Au$_{3}$Hg$_{2}$ intermetallic (I4/mmm) by r2SCAN+SOC (remark: doubtful) → D(E) averaged from about 0.2 eV below to about 0.2 eV above E$_{F}$ 0.318 states/eV per atom
3R beta-CuCNS (R3m), -1% uniaxial strain along [11-20] by r2SCAN (remark: without LO-TO splitting) → maximum zone-center phonon frequency (no LO-TO splitting) 2201 1/cm [experimental value: unstrained CuCNS (3-layer polytype, R3m): highest zone-centre phonon = 2173 cm⁻¹ (powder, Raman)]
AgGa$_{3}$P$_{2}$Se$_{2}$ (P-4m2) by r2SCAN (remark: without LO-TO splitting) → maximum zone-center phonon frequency (no LO-TO splitting) 373 1/cm
Ba$_{3}$BeN$_{2}$O (P4/mmm) by PBEsol (remark: without LO-TO splitting) → maximum zone-center phonon frequency (no LO-TO splitting) 1179 1/cm
MgSn$_{5}$ intermetallic (P-6m2) by r2SCAN → D(E) averaged from about 0.2 eV below to about 0.2 eV above E$_{F}$ 0.481 states/eV per atom, direction-averaged Drude plasma frequency 8.442 eV, ħω_p,ab 9.127 eV, intraband plasma frequency ω$_{p}$ (E ∥ c) 6.869 eV, direction-averaged ρλ 8.894 10⁻¹⁶ Ω m², in-plane ρ$_{0}$ × λ (⊥ c) 8.014 10⁻¹⁶ Ω m²
Ga$_{3}$SbNAs$_{3}$ (Amm2) by PET-MAD-S 1.6 (machine-learned potential) → atomic volume 21.0 A^3/atom
La$_{2}$PtAl intermetallic (Amm2) by r2SCAN → atomic volume 27.1 A^3/atom
Y2Ni2GeSi (P-6m2) by r2SCAN (remark: doubtful: it relaxed to a cell whose proportions differ from the given one's by over 8%; without LO-TO splitting) → maximum zone-center phonon frequency (no LO-TO splitting) 343 1/cm
Hf$_{4}$PtPd intermetallic (P4/mmm), ε_[001] = -1.2%, uniaxial by r2SCAN → atomic volume 19.2 A^3/atom
Ti$_{2}$Ni intermetallic (I4/mmm) by r2SCAN (remark: without LO-TO splitting) → maximum zone-center phonon frequency (no LO-TO splitting) 327 1/cm
lithium zinc phosphide (LiZnP) (P6$_{3}$mc) by PET-OMAD-S (machine-learned potential) → ΔH$_{f}$ -0.53 eV/atom
BaSrCa$_{2}$As$_{2}$O (I4mm), in the BaSrCa$_{2}$Sb$_{2}$O lattice by PBEsol → lowest Γ-point phonon frequency excluding acoustic modes (imaginary reported as negative) 66.41 1/cm